Crystal	Symmetry	Case	Method	Remark	Magnetic moment per atom [μB/atom]	experimental value
GdPt2Si	Pnma	-	PBE+U	-	1.8	-
orthorhombic Fe-Pt-Pd-Ni compound FePtPdNi	#47	-	PBE	-	1.1	-
CePO4	P6222	-	TPSS	-	0.2	-
rhombohedral PbFe$_{2}$SnO$_{6}$ (lead iron tin oxide)	#146	[1$\bar{1}$00], [11$\bar{2}$0] shear strain component = +2.25%	PBE	-	0.0	-
tetragonal NaCrN$_{2}$ (sodium chromium nitride)	#122	+1.6% (001) biaxial strain	r2SCAN	-	0.2	-
orthorhombic HfTi$_{2}$VO$_{8}$ (hafnium titanium vanadium oxide)	#47	-	revTPSS	-	0.1	-
cubic Zr$_{3}$CrN$_{4}$ (zirconium chromium nitride)	#221	-	PBEsol	-	0.4	-
orthorhombic RuNbO$_{4}$ (ruthenium niobium oxide)	#65	-	HSE06	-	0.2	-
tetragonal Fe	#139	under uniaxial strain of -0.8% in the [100] direction	PBEsol	-	0.0	Fe (bct, I4/mmm): saturation moment per atom = 2.2 μB (40 K, 0.8 nm film on MgO(001), Au capped, polarised neutron reflection)
trigonal Ru-Co-Ni compound RuCoNi	#156	+3% biaxial strain in (0001), no Poisson relaxation	PBE	-	0.6	-
VMo$_{2}$S$_{6}$ (vanadium molybdenum sulfide)	-	2D sheet, same cell size and shape as VSn$_{2}$S$_{6}$	PBEsol	-	0.1	-
trigonal Mn-Nb-Bi compound MnNbBi$_{2}$	#164	-	PBE	-	0.9	-
trigonal Li$_{2}$MnF$_{6}$ (lithium manganese fluoride)	#163	under uniaxial strain of +1.5% in the [0001] direction	PBEsol+U	-	0.3	-
monoclinic Fe-Co-Pt compound FeCo$_{2}$Pt	#8	under uniaxial strain of -0.75% in the [001] direction	PBE	-	1.6	-
Cr2PAs	P-6m2	at 1.5 GPa	PBE	-	1.1	-
rhombohedral MnSnCl$_{6}$ (manganese tin chloride)	#146	-	LDA+U	-	0.6	-
Mn6ZnGeC2	P4/mmm	+1.5% uniaxial strain along [001]	LDA	-	0.7	-
tetragonal Fe-Ni-Pt compound Fe$_{3}$Ni$_{4}$Pt	#139	-	PBEsol	-	1.4	-
cubic Fe-Ru-Ga compound Fe$_{2}$RuGa	#225	-	r2SCAN	-	1.6	-
C15 ZrFe$_{2}$	#227	-	PW91	-	1.0	saturation moment per atom = 1.153 μB (single crystal, 4.2 K, saturation magnetization)
B2 FeCo	Pm-3m	-	AM05	-	2.2	saturation moment per atom = 2.42 μB (magnetization)
orthorhombic Mn-Co-Pd compound MnCoPd$_{2}$	#47	+2.4% (100) biaxial strain	r2SCAN	-	1.7	-
cubic Cs$_{2}$TlNiF$_{6}$ (cesium thallium nickel fluoride)	#225	-	RPBE	-	0.1	-
orthorhombic EuAl$_{2}$Sb$_{4}$ (europium aluminum antimonide)	#62	-	PBE+U	-	1.0	-
rhombohedral LiCoPO$_{4}$	#148	-	PBE	not the ground state	0.0	LiCoPO4 (olivine, orthorhombic, Pnma): saturation moment per atom = 0.5143 μB (along b, pulsed-field magnetization)
SbFeO3	P4mm	-	rev-vdW-DF2	-	0.0	-
orthorhombic Zr$_{2}$Ni$_{3}$Si$_{4}$ (zirconium nickel silicide)	#64	-	PBE	-	0.0	-
monoclinic Cs$_{5}$KFe$_{2}$O$_{5}$ (cesium potassium iron oxide)	#8	-	r2SCAN	-	0.0	-
triclinic Rb$_{2}$LaV$_{2}$O$_{7}$ (rubidium lanthanum vanadium oxide)	#2	-	r2SCAN	-	0.1	-
rhombohedral Co-Au-Sn compound Co$_{3}$Au$_{3}$Sn$_{2}$	#160	at a pressure of 6 GPa	PBEsol	-	0.5	-
cubic SrSnCrNbO$_{6}$	#216	-	r2SCAN	not the ground state	0.3	-
hexagonal Mn$_{3}$Ni$_{3}$SbP$_{2}$	#174	+2.4% (0001) biaxial strain	PBE	-	0.8	-